Within PBEsol, Ba2Sc4Os2SnGe [P4/nmm] is found to have a calculated bandgap energy of 0.00 eV.
In4SbAsP2 [I-4] was studied in r2SCAN+rVV10, where its calculated bandgap energy equals 0.45 eV.
LaBO3 [P213] was studied in r2SCAN, where its calculated bandgap energy equals 4.85 eV.
Cs2Ba3W3Re2O20 [I41/a] was studied in HSE06, where its calculated bandgap energy equals 4.80 eV.
Within HSE06, PbSbF7 [P21] is found to have a calculated bandgap energy of 4.89 eV.
Ni2InPb2Bi4 [Pmn21] was studied in r2SCAN, where its calculated bandgap energy equals 0.00 eV.
GeI2 [P-3m1] was studied in r2SCAN+D4, where its calculated bandgap energy equals 2.24 eV.
tetragonal YOCl was studied in an optimally tuned hybrid with spin-orbit coupling, where its calculated bandgap energy equals 7.14 eV.
Within PBE0, CoAlO3 [R3c] is found to have a calculated bandgap energy of 4.67 eV.
Within r2SCAN, Au2Ta21C7S28 [R3] is found to have a calculated bandgap energy of 0.00 eV.
SrY2Ga2O7 [I4/mmm] (start: r²SCAN) was studied in GW (G₀W₀@r2SCAN), where its calculated bandgap energy equals 3.72 eV.
Within G0W0 with spin-orbit coupling, PbZn2(PO4)2 [P21/c] is found to have a calculated bandgap energy of 6.59 eV.
Co8(TeO4)(SO4)7 [Pm] was studied in r2SCAN+U, where its calculated bandgap energy equals 2.99 eV.
NaZn2AlO4 [Pmn21] was studied in HSE06, where its calculated bandgap energy equals 4.09 eV.
Within r2SCAN, Ra4CuAsS3 [P4/nmm] is found to have a calculated bandgap energy of 0.00 eV.
ordered Zr0.5Ti0.5O2 [P2/c] was studied in HSE06, where its calculated bandgap energy equals 4.75 eV. Measurements on Zr0.5Ti0.5O2 (alloy, Pbcn) find a band gap of 3.65 eV (diffuse reflectance at room temperature).
Mg4Ta2O9 [P1] was studied in r2SCAN, where its calculated bandgap energy equals 4.98 eV.
Within HSE06, CsGaSe2 [C2/c] is found to have a calculated bandgap energy of 3.50 eV.
Cs4Li3MgSbTe3 [P21/m] was studied in HSE06+D3, where its calculated bandgap energy equals 1.91 eV.
Within HSE06, Ba2BiAlO6 [P63mc] is found to have a calculated bandgap energy of 1.91 eV.
Ca2Al2Ge2Te [R-3m] was studied in r2SCAN, where its calculated bandgap energy equals 0.10 eV.
BaAgTeF [P4/mmm] was studied in G0W0 with spin-orbit coupling, where its calculated bandgap energy equals 1.73 eV.
Within G0W0 with spin-orbit coupling, KLiTlMgSbSe4 [R3m] is found to have a calculated bandgap energy of 1.18 eV.
Within HSE06, SrZn4Se5 [P213] is found to have a calculated bandgap energy of 2.47 eV.